Calculated properties

monoclinic CdZnCl₄ [P2/m] / PBE+D3(BJ) / a: 6.198 Å / b: 3.698 Å / cell length c: 6.453 Å / theoretical density: 3.811 g cm⁻³ / mean nearest-neighbour distance: 2.508 Å / angle β between the conventional lattice vectors a and c: 109.7 °
Fe3Co2Ni [P4/mmm] / PBEsol / a: 2.836 Å / cell length c: 8.197 Å / theoretical density: 8.669 g cm⁻³ / mean nearest-neighbour distance: 2.421 Å
LiMnVF6 [P42nm], -1.5% biaxial strain in the (110) plane / r2SCAN / a: 4.679 Å / cell length c: 9.225 Å / theoretical density: 3.731 g cm⁻³ / mean nearest-neighbour distance: 1.960 Å / smallest first-neighbour distance of lithium: 1.958 Å / largest Li–ligand distance in the first coordination shell: 2.069 Å; vs expt.: unstrained LiMnVF6 (P42nm): a = 4.735, c = 9.41 Å (293 K, diffraction); unstrained LiMnVF6 (trigonal, LiMnGaF6 type, P321): density 3.705 g/cm³ (X-ray density)
hexagonal CuBe₄P₃ [P6̄m2], at 1 GPa / PBEsol / a: 3.891 Å / cell length c: 7.553 Å / theoretical density: 3.228 g cm⁻³ / mean nearest-neighbour distance: 2.279 Å / average first-shell bond length around the Be site: 2.415 Å
ScB3N4 [Pmm2], at 1.5 GPa / rev-vdW-DF2 / a: 2.634 Å / b: 5.481 Å / cell length c: 10.04 Å / theoretical density: 3.057 g cm⁻³ / mean nearest-neighbour distance: 1.520 Å / avg. NN distance at the Sc site (3 neighbors): 2.010 Å
hexagonal Rb₃Cl₂Br [P6̄m2] / PBE / a: 4.668 Å / cell length c: 12.52 Å / theoretical density: 2.863 g cm⁻³ / mean nearest-neighbour distance: 3.388 Å / smallest first-neighbour distance of bromine: 3.466 Å / largest Br–ligand distance in the first coordination shell: 3.466 Å
orthorhombic NbW₃S₈ [Pmm2], -1% biaxial strain in the (010) plane / PBE+D3(BJ) / a: 3.157 Å / b: 12.01 Å / cell length c: 5.477 Å / theoretical density: 7.202 g cm⁻³ / mean nearest-neighbour distance: 2.407 Å / smallest first-neighbour distance of sulfur: 2.400 Å
rhombohedral Rb₂SeCl₃I₃ [R3m], at 2 GPa / PBEsol / a: 7.427 Å / cell length c: 17.49 Å / theoretical density: 4.393 g cm⁻³ / mean nearest-neighbour distance: 2.795 Å
rhombohedral vanadium trioxide / PBEsol / a: 4.781 Å / cell length c: 14.24 Å / theoretical density: 5.297 g cm⁻³ / mean nearest-neighbour distance: 1.949 Å / smallest first-neighbour distance of oxygen: 1.949 Å / largest O–ligand distance in the first coordination shell: 2.015 Å; vs expt.: a = 4.99, c = 13.98 Å (karelianite), density 4.87 g/cm³ (corundum, given as specific gravity)
MnP-type platinum monosilicide / PBEsol / a: 5.585 Å / b: 3.607 Å / cell length c: 5.913 Å / theoretical density: 12.44 g cm⁻³ / mean nearest-neighbour distance: 2.421 Å / smallest first-neighbour distance of platinum: 2.421 Å; vs expt.: a = 5.595, b = 3.603, c = 5.932 Å (diffraction, on the paper's own axes), density 12.4 g/cm³ (orthorhombic, 298 K)
WNbCo6 [P4/mmm], +1.2% biaxial strain in the (001) plane / r2SCAN / a: 3.624 Å / cell length c: 7.080 Å / theoretical density: 11.26 g cm⁻³ / mean nearest-neighbour distance: 2.518 Å / smallest first-neighbour distance of cobalt: 2.503 Å / largest Co–ligand distance in the first coordination shell: 2.563 Å
orthorhombic TaMo₆ [Fmmm], +3% uniaxial strain along [010] / PBE / a: 3.165 Å / b: 4.648 Å / cell length c: 31.04 Å / theoretical density: 11.01 g cm⁻³ / mean nearest-neighbour distance: 2.709 Å / smallest first-neighbour distance of molybdenum: 2.694 Å